delafossite AgInO$_{2}$ | PET-OMat-S+D3(BJ) (machine-learned potential) | average volume per atom 15 A^3/atom [lab value: volume = 14.63 Å³/atom (diffraction)]